Task: estimate the r²SCAN result for Al3BN4 (Cmc21).
Answer: cell volume per atom 9.2 Å3/atom

Task: estimate the r²SCAN result for Al6Sb5Bi (P-4m2).
Answer: directionally averaged hole effective mass (harmonic mean) 0.180 m_e

Q: What does GGA-PBEsol give for Li2PtCd (F-43m)?
A: The DOS within ~0.2 eV of E_F is 0.306 states/eV per atom, the mean Fermi velocity ⟨v_F⟩ is 7.924 10⁵ m/s, the modulus of rigidity (Hill average) is 15.56 GPa, the VRH Young's modulus is 43.68 GPa, the elastic stiffness coefficient c11 is 78.63 GPa and the elastic stiffness coefficient c12 is 73.66 GPa.

Task: estimate the vdW-DF-cx result for Ge2BiSbTe5 (Cm) (-2.25% (001) biaxial strain).
Answer: calculated minimum vertical band gap 0.322 eV

Task: estimate the SevenNet-0 (machine-learned potential) result for WZ aluminum arsenide.
Answer: elastic stiffness coefficient c44 30.69 GPa

Task: estimate the r²SCAN result for SnZnSi2O6 (C2/c) (+0.75% biaxial strain in the (100) plane) (remark: doubtful).
Answer: directionally averaged hole effective mass (harmonic mean) 3.555 m_e

Task: estimate the GGA-PBE result for MgZnTe2 (R3m).
Answer: cell volume per atom 32.0 Å3/atom

Task: estimate the PET-MAD-S 1.6 (machine-learned potential) result for Al4PAs3 (R3m) (-1.5% biaxial strain in the (0001) plane).
Answer: strain energy E_s 4.897 meV per atom and mean biaxial stress (tension positive) -2.456 GPa

Task: estimate the PBE+D3(BJ) result for selenium (P3_121) (-1% (0001) biaxial strain).
Answer: strain energy E_s 0.578 meV per atom and mean biaxial stress (tension positive) -0.328 GPa

Q: What does revPBE give for a 2D sheet of zirconium disulfide?
A: The electron affinity (EA) is 5.17 eV.

Q: What does rev-vdW-DF2 give for tantalum pentoxide (Pmmn) (-0.75% (100) biaxial strain)?
A: The directionally averaged hole effective mass (harmonic mean) is 2.106 m_e.

Task: estimate the r²SCAN result for BC8 carbon.
Answer: cell volume per atom 5.6 Å3/atom
Measurements on C (Fd-3m) find a volume of 5.67 Å³/atom (323 K, diffraction).

Task: estimate the GGA-PBEsol result for AgY3S3TeSe (P-6).
Answer: formation enthalpy -1.15 eV/atom

Q: What does GGA-PBE give for NdNi8SiP4 (Pmmn)?
A: The formation enthalpy is -0.67 eV/atom.

Q: What does GGA-PBEsol give for Ge2SnC3 (P3m1)?
A: The cell volume per atom is 13.6 Å3/atom.

Q: What does PBE+D3(BJ) give for Al2SbAs (P3m1)?
A: The electron effective mass is 0.11 m_e.